Simulation summary

GGA-PBEsol gives the Sr-Ca compound SrCa in P4/mmm, tetragonal (remark: doubtful) a mean atomic volume of 46.1 Å³ per atom. GGA-PBEsol gives NbOS in Cmmm, orthorhombic a mean atomic volume of 15.2 Å³ per atom. MACE-MPA-0 (machine-learned potential) gives yavapaiite-type BaSnP2O8 (-3% uniaxial strain parallel to [010]) a mean atomic volume of 14.8 Å³ per atom. In the lab, unstrained BaSnP2O8 (C2/m) shows a volume of 14.13 Å³/atom (293 K, diffraction). GGA-PBEsol predicts that zircon-type scandium phosphate in I41/amd, tetragonal (-0.5% equibiaxial strain in (001)) has a mean atomic volume of 10.4 Å³ per atom. Experiment gives unstrained ScPO4 (I41/amd) a volume of 10.43 Å³/atom (diffraction).